First-principles data

r2SCAN predicts that LaMnTiGe2 (I-4m2, #119) (remark: doubtful) has a magnetic moment per atom of 0.47 Bohr magnetons per atom.
r2SCAN+SOC gives Rh3Ga (Fm-3m, #225) a magnetic moment per atom of 0.53 Bohr magnetons per atom.
r2SCAN+rVV10 gives Ti2TaV3C4 (P-3m1, #164) a magnetic moment per atom of 0.24 Bohr magnetons per atom.
optB88-vdW predicts that MnFeCo3Pd3 (P4mm, #99) has a magnetic moment per atom of 1.49 Bohr magnetons per atom.
LDA gives Ir3Co (C2/m, #12) (spins 120° spiral) a magnetic moment per atom of 0.00 Bohr magnetons per atom.
r2SCAN predicts that Ca3Ni2O5 (Cmmm, #65) has a magnetic moment per atom of 0.01 Bohr magnetons per atom.
PBEsol predicts that CuMoFe2Pt4 (P4/mmm) (-0.75% biaxial strain in the (001) plane) has a magnetic moment per atom of 0.83 Bohr magnetons per atom.
r2SCAN predicts that Fe2Cu3Ge (P6_3/mmc, #194) has a magnetic moment per atom of 0.94 Bohr magnetons per atom.
PBEsol gives Mn7Ga (I4/mmm, #139) a magnetic moment per atom of 0.30 Bohr magnetons per atom.
r2SCAN predicts that FeCuSbAsSe6 (R3, #146) has a magnetic moment per atom of 0.17 Bohr magnetons per atom.
r2SCAN gives UAsTe (P4/nmm, #129) a magnetic moment per atom of 0.86 Bohr magnetons per atom. Measurements on UAsTe (I4/mmm) find a saturation moment per atom of 0.43 μB (magnetization).
PBEsol predicts that C15 ZrFe2 (-0.5% biaxial strain in the (001) plane) has a magnetic moment per atom of 0.96 Bohr magnetons per atom. As measured, unstrained ZrFe2 (Fd-3m) has a saturation moment per atom of 1.153 μB (single crystal, 4.2 K, saturation magnetization).
HSE06 predicts that Fe6InSb (P4/mmm, #123) (+1.2% biaxial strain in the (001) plane) has a magnetic moment per atom of 2.20 Bohr magnetons per atom.
HSEsol gives FeCuSn (Cmcm, #63) a magnetic moment per atom of 0.00 Bohr magnetons per atom.
PBEsol predicts that Gd2CuPtAl8Ge4 (C2/m) has a magnetic moment per atom of 0.88 Bohr magnetons per atom.
LDA gives VMn2Si (P4/mmm) a magnetic moment per atom of 0.12 Bohr magnetons per atom.